DFT results

TaWInC in P-6m2
functional: r2SCAN meta-GGA
room-temperature resistivity: 37.0 μΩ·cm

TeO2 in C2, monoclinic
functional: DFT (PBEsol)
remark: doubtful: it relaxed to a cell whose proportions differ from the given one's by over 8%
theoretical minimum vertical band gap: 2.783 eV
measured: TeO2 (alpha-TeO2 (paratellurite), P41212): smallest direct gap 3.79 eV (powder, diffuse reflectance spectroscopy)

Na2SiSeO6 in R3, rhombohedral, under biaxial strain of +2.25% in the (11-20) plane, other dimensions fixed
functional: r2SCAN meta-GGA
minimum optical phonon frequency ω_min at the Γ point (imaginary modes negative): 185.2 1/cm
direction-averaged optical dielectric constant: 3.063
orientationally averaged refractive index in the long-wavelength limit: 1.750

Al6ZnSiN8 in P-42m, tetragonal
functional: PET-MAD-S 1.6 (machine-learned potential)
G_Hill: 129.7 GPa
VRH-averaged elastic modulus E: 318.5 GPa
second-order elastic constant C11: 300.9 GPa
second-order elastic constant C12: 142.0 GPa
second-order elastic constant C13: 145.5 GPa
second-order elastic constant C33: 286.9 GPa

TaAl2C3 in P-3m1, trigonal, (10-10) biaxial strain, ε = +1%
functional: DFT (PBEsol)
electronic DOS in a window of about ±0.2 eV centered on the Fermi energy: 0.298 states/eV per atom
E_strain: 2.824 meV atom⁻¹
⟨σ∥⟩ (tension positive): 4.372 GPa

β-GaSe, (10-10) biaxial strain, ε = +1%
functional: DD-RSH-CAM
theoretical band gap: 2.34 eV
measured: unstrained GaSe (P63/mmc): band gap 2.0 eV

GeS2 in Cmc21
functional: BEEF-vdW
average volume per atom: 21.9 Å³ per atom
measured: GeS2 (I-42d): volume 22.88 Å³/atom (diffraction)

Zn4Cd2S2TeSe3 in C2, monoclinic
functional: HSE06 hybrid DFT
theoretical band gap: 1.92 eV

MgBeSe2 in P-4m2, tetragonal
functional: r2SCAN meta-GGA
minimum optical phonon frequency ω_min at the Γ point (imaginary modes negative): 108.5 1/cm
direction-averaged optical dielectric constant: 4.923
orientationally averaged refractive index in the long-wavelength limit: 2.219
signed birefringence (nε − nω): -0.009

HfRu2Si in P4/mmm, tetragonal
functional: PBEsol+DMFT
largest screened d-shell local moment in the paramagnetic phase: 0.044 μ_B
max. d-shell μ_inst: 1.437 μ_B
m*/m_band: 1.102

Zr2Nb2Cu in I4/mmm
functional: r2SCAN meta-GGA
electronic DOS in a window of about ±0.2 eV centered on the Fermi energy: 1.035 states/eV per atom
direction-averaged Drude plasma frequency: 4.575 eV
ab-plane unscreened plasma frequency: 5.076 eV
c-axis Drude plasma frequency: 3.356 eV
product of resistivity and electron mean free path, averaged over directions: 9.710 10⁻¹⁶ Ω m²
basal-plane ρλ: 8.073 10⁻¹⁶ Ω m²

Zn5CuNi2 in I4/mmm, tetragonal
functional: MACE-MPA-0 (machine-learned potential)
heat of formation: -0.16 eV per atom

Zn2Ca2Sb2O in P63/mmc, hexagonal
functional: DFT (PBEsol)
directional harmonic mean hole mass ⟨1/mh*⟩⁻¹: 0.146 m₀
G_Hill: 29.88 GPa
VRH-averaged elastic modulus E: 76.76 GPa
second-order elastic constant C11: 108.7 GPa
second-order elastic constant C12: 57.98 GPa

Mg3Sr2AsP7 in Cm, monoclinic
functional: DFT (PBEsol)
remark: doubtful
direction-averaged optical dielectric constant: 11.90
orientationally averaged refractive index in the long-wavelength limit: 3.450

Y2GaInN4 in R3m, rhombohedral
functional: DFT (PBEsol)
remark: without LO-TO splitting
ω_max(Γ): 644 1/cm

AlZnY2 in Imm2, orthorhombic
functional: PET-OMAD-S (machine-learned potential)
Debye temperature ΘD from the average sound velocity: 281.8 K